Calculations on tetragonal monostrontium ruthenate (I4/mcm, no. 140) (-1.6% biaxial strain in the (001) plane) with GGA-PBE yield a density of states within about 0.2 eV of the Fermi energy of 0.448 states/eV per atom, a spin polarization near the Fermi level of -27.36 %, a maximum atom-resolved spin moment of 1.283 Bohr magnetons, a strain energy of 6.434 meV per atom and a mean in-plane stress σ∥ (positive = tensile) of -4.756 GPa. Experiment gives unstrained SrRuO3 (Pnma) an ordered moment of 1.4 μB (for Ru, neutron powder diffraction). With PET-OMat-S (machine-learned potential), we obtain for monoclinic Se (elemental selenium) (C2/m, no. 12) (at 3 GPa) (remark: doubtful: it relaxed to a cell whose proportions differ from the given one's by over 8%) a volume of 22.4 Å³ per atom. In experiments on Se (P21/c) at ambient pressure, the volume is 29.81 Å³/atom (299 K, diffraction). Calculations on ottemannite ditin trisulfide (Pnma, no. 62) (+1% biaxial strain in the (010) plane) with HSEsol yield a theoretical Eg of 1.16 eV. In the lab, unstrained Sn2S3 (Pnma) shows a band gap of 1.1 eV (single crystal, 300 K, indirect, XPS and IPES). With SevenNet-l3i5 (machine-learned potential), we obtain for tetragonal AuCoFe2 (P4/mmm, no. 123) (remark: doubtful: it relaxed to a cell whose proportions differ from the given one's by over 8%) a volume of 13.5 Å³ per atom. Calculations on GaAlTe3 (Cm) with PBEsol+D3 (remark: doubtful: it includes the strain energy of another functional's geometry) yield a ΔHf of -0.26 eV per atom. With GGA-PBEsol, we obtain for orthorhombic ordered HfSi0.5Ge0.5O4 (Pmmm, no. 47) a mh* (harmonic average over directions) of 2.271 m0. Calculations on beta-cobalt metal with WC yield an elastic Debye temperature θD of 521.1 K. Experiment gives it a Debye temperature of 410 K (cubic). Calculations on 15R-SiC (R3m) (+1% biaxial strain in the (0001) plane, other dimensions held) with r²SCAN yield a mean nearest-neighbor separation of 1.895 Å, a minimum first-shell distance around C of 1.892 Å and a maximum first-shell bond length around carbon of 1.901 Å. Calculations on tetragonal In6NSb5 (P-4m2, no. 115) with PET-OMat-S (machine-learned potential) yield a lowest zone-centre optic mode frequency (negative when imaginary) of 24.94 cm^-1. Calculations on monoclinic ordered PbSnSe0.5S0.5Te (Pm, no. 6) (-0.5% biaxial strain in the (001) plane) with GGA-PBE (remark: doubtful: the gap is so narrow that the bands may be inverted) yield a mh* (harmonic average over directions) of 0.103 m0. Calculations on CaMgCd2Cl8 (P2/m) with HSE06@PBE yield a theoretical Eg of 5.13 eV. Calculations on rhombohedral ordered Sn0.25Si0.75 (R3m, no. 160) with GFN1-xTB (tight binding) yield a volume of 24.1 Å³ per atom. Calculations on orthorhombic ordered NiSi0.25Ge0.75 (Pmn21, no. 31) (+1.5% uniaxial strain along [001]) with WC yield a density of states within about 0.4 eV of the Fermi energy of 0.326 states/eV per atom. With SevenNet-0 (machine-learned potential), we obtain for cubic CeOS (F-43m, no. 216) a ΔHf of -2.24 eV per atom. Calculations on rhombohedral GeScSbTe4 (R3m, no. 160) (+1.6% biaxial strain in the (0001) plane) with rev-vdW-DF2 (remark: doubtful) yield a density of states within about 0.2 eV of the Fermi energy of 0.056 states/eV per atom. With r²SCAN, we obtain for monoclinic Pd2W3Si4 (C2/m, no. 12) a mass density of 11.34 g/cm3, a mean nearest-neighbor separation of 2.553 Å, a lattice parameter a of 12.46 Å, a lattice parameter b of 4.549 Å, a unit-cell parameter c of 4.666 Å and a β (conventional cell) of 104.0 °.